Calculated properties

cubic lithium sulfide (Li2S) in No. 225, lattice fixed to that of Li2Se | HSE06@PBE | calculated direct band gap: 4.603 eV
monoclinic Fe2RuNi in No. 10 | DFT-PBE | net magnetic moment μ: 1.16 μ_B/atom
NbOCl3 in P42/mnm | r2SCAN+D3(BJ) | calculated direct band gap: 2.849 eV
cubic perovskite SrNbO3 in Pm-3m, -2.4% biaxial strain in the (001) plane | PET-OMat-S (machine-learned potential) | volume: 13.2 Å³/atom [lab value: unstrained SrNbO3 (Pnma): volume = 13.07 Å³/atom (diffraction)]
tetragonal Cr2SbO6 in No. 136 | PBE+U | calculated Eg sampled on the k-grid (possibly larger than the full-zone gap, set to 0 when less than 0.1 eV): 0.00 eV
orthorhombic Na2MnVF7 in No. 74 | DFT (r2SCAN) | net magnetic moment μ: 0.64 μ_B/atom
hexagonal MnTaN2 in No. 187 | DFT (r2SCAN) (remark: not the ground state) | net magnetic moment μ: 1.01 μ_B/atom
M'-yttrium tantalate in No. 13, under biaxial strain of +3% in the (100) plane, other dimensions fixed | HSE06@PBE | calculated band gap: 6.00 eV [lab value: YTaO4 (P2/c): optical gap = 5.1 eV (at an unstated temperature, from absorption and luminescence, on a powder)]
monoclinic ordered RuGe0.5Si0.5 in No. 4, ε = +1.5% along [010], all other strain components zero | DFT-PBE (remark: without LO-TO splitting) | highest Γ-point phonon frequency: 405 cm⁻¹
orthorhombic TaNbO5 in No. 31 | TPSS | calculated band gap: 2.24 eV
rhombohedral Hf2Zr2TiN5 in No. 166, under biaxial strain of -0.5% in the (0001) plane | SevenNet-l3i5 (machine-learned potential) | volume: 11.5 Å³/atom
monoclinic In3Cu5O4 in No. 12 | PBE+U | calculated band gap: 0.00 eV
rhombohedral InAlO3 in No. 155, lattice fixed to that of InGaO3 | TPSS | calculated direct band gap: 2.171 eV
HfZrS4 in P-3m1, +1.6% biaxial strain in the (0001) plane, other dimensions held | GW (G0W0@PBE) | calculated band gap: 1.69 eV
trigonal Hg3SeTe2 in No. 156, lattice fixed to that of Cd3SeTe2 | PBEsol+D3 | calculated band gap: 0.00 eV
hexagonal Ba3SrH6N2Se12 in No. 174, pressure: 2 GPa | DFT (r2SCAN) | volume: 22.5 Å³/atom